HSE06 hybrid DFT predicts that MgCdS2 (space group #122) has a theoretical direct band gap of 3.22 eV, a theoretical electronic band gap Eg with SOC included of 3.20 eV, a volumetric mass density of 3.48 g/cm^3 and an energy relative to competing phases of 12 meV/atom.

r2SCAN meta-GGA gives Ba4Pd2Ge (space group #122) a bulk modulus of 26 GPa.

the RPA on formation and cohesion (on r2SCAN's orbitals) gives ScHfN2 (space group R-3m) a formation energy from exact exchange plus RPA correlation (EXX+RPA) of -1.98 eV atom⁻¹ and a RPA cohesive energy of 6.94 eV atom⁻¹.

HSE06 hybrid DFT predicts that La2Be2SiO7 (space group #113) has a net magnetic moment μ of 0.00 μB per atom.

vdW-DF-cx predicts that MgAs2Te4 (space group R-3m) has a ΔEf of -0.23 eV atom⁻¹.

r2SCAN meta-GGA predicts that Zr3SiO8 (110) (space group #121) has a surface formation energy of 1.48 J m-2.

r2SCAN meta-GGA gives phenacite-type germanium nitride (10-10) (remark: may be polar) a surface formation energy of 1.76 J m-2.

HSE06 hybrid DFT gives pyrite-type ruthenium disulfide a cell volume per atom of 14.6 Å3/atom. Experiment gives it a volume of 14.72 Å³/atom (diffraction).